DFT results

According to r2SCAN, tetragonal Eu2O2Br in I4/mmm, #139 (remark: the magnetic order is undecided) has a maximum magnetic moment on an individual atom of 6.30 μB, a magnetisation μ_0M of 1.44 T, a magnitude of the spin polarization at the Fermi level of 100 % and a ferromagnetic stabilization energy relative to the lowest competing magnetic order of 1 meV per magnetic atom.

According to r2SCAN, tetragonal CoNi2Cu2 in I4/mmm, #139 (remark: the magnetic order is undecided) has a maximum magnetic moment on an individual atom of 2.04 μB, a magnetisation μ_0M of 0.00 T, a magnitude of the spin polarization at the Fermi level of 0.0 % and a ferromagnetic stabilization energy relative to the lowest competing magnetic order of -2 meV per magnetic atom.

According to r2SCAN, tetragonal Ta4VC5 in I4/m, #87 has a maximum magnetic moment on an individual atom of 1.14 μB, a magnetisation μ_0M of 0.00 T and a magnitude of the spin polarization at the Fermi level of 0.0 %.

According to r2SCAN+rVV10, tetragonal NbRuBi in I4/mmm, #139 (remark: the magnetic order is undecided) has a maximum magnetic moment on an individual atom of 0.58 μB, a magnetisation μ_0M of 0.00 T, a magnitude of the spin polarization at the Fermi level of 0.0 % and a ferromagnetic stabilization energy relative to the lowest competing magnetic order of -1.9 meV per magnetic atom.

At the r2SCAN level, tetragonal Sr2MnRhSi2 in P-4m2, #115 shows a maximum magnetic moment on an individual atom of 3.02 μB, a magnetisation μ_0M of 0.22 T, a magnitude of the spin polarization at the Fermi level of 21 % and a ferromagnetic stabilization energy relative to the lowest competing magnetic order of 8.3 meV per magnetic atom.

At the r2SCAN level, tetragonal technetium dioxide (TcO2) in P4_2/mnm, #136 shows a maximum magnetic moment on an individual atom of 1.58 μB, a magnetisation μ_0M of 0.00 T and a ferromagnetic stabilization energy relative to the lowest competing magnetic order of -222 meV per magnetic atom.

At the PBE level, tetragonal CsSc5AlTe2 in P4/mmm, #123 shows a maximum magnetic moment on an individual atom of 0.32 μB, a magnetisation μ_0M of 0.09 T, a magnitude of the spin polarization at the Fermi level of 42 % and a ferromagnetic stabilization energy relative to the lowest competing magnetic order of 0.0 meV per magnetic atom.

At the r2SCAN level, perovskite gadolinium orthogallate shows a maximum magnetic moment on an individual atom of 6.86 μB, a magnetisation μ_0M of 0.00 T and a ferromagnetic stabilization energy relative to the lowest competing magnetic order of -2 meV per magnetic atom.

At the r2SCAN level, ErMn2Ge2 in I4/mmm (remark: 4f moments left out) shows a maximum magnetic moment on an individual atom of 3.49 μB, a magnetisation μ_0M of 0.00 T, a magnitude of the spin polarization at the Fermi level of 0.0 % and a ferromagnetic stabilization energy relative to the lowest competing magnetic order of -43 meV per magnetic atom. As measured, it has an ordered moment of 7.7 μB (for Er).

At the r2SCAN level, monoclinic Fe2PbAs2 in Pm, #6 shows a maximum magnetic moment on an individual atom of 2.92 μB, a magnetisation μ_0M of 0.00 T and a ferromagnetic stabilization energy relative to the lowest competing magnetic order of -163.8 meV per magnetic atom.

According to r2SCAN, L21 Co2FeGa has a maximum magnetic moment on an individual atom of 2.95 μB, a magnetisation μ_0M of 1.32 T and a magnitude of the spin polarization at the Fermi level of 6 %. Measurements on it find a saturation moment per atom of 1.292 μB.

At the r2SCAN level, Li2Ni2O3 in R-3m shows a maximum magnetic moment on an individual atom of 1.63 μB, a magnetisation μ_0M of 0.00 T and a ferromagnetic stabilization energy relative to the lowest competing magnetic order of -79 meV per magnetic atom.